- Cu2Mo2O7 (space group P-1): r2SCAN meta-GGA (remark: without LO-TO splitting) maximum zone-center phonon frequency (no LO-TO splitting) 935 cm-1
- ScCuS2 (space group R-3m): HSE06 hybrid DFT computed band gap E_g 2.40 eV; vs observed: ScCuS2 (P3m1): band gap = 2.05 eV (powder, diffuse reflection spectroscopy)